DFT results

With GGA-PBEsol, we obtain for half-Heusler ScAuSn (F-43m) a volume of 22 A^3/atom. Experimentally, it has a volume of 22.04 Å³/atom (diffraction).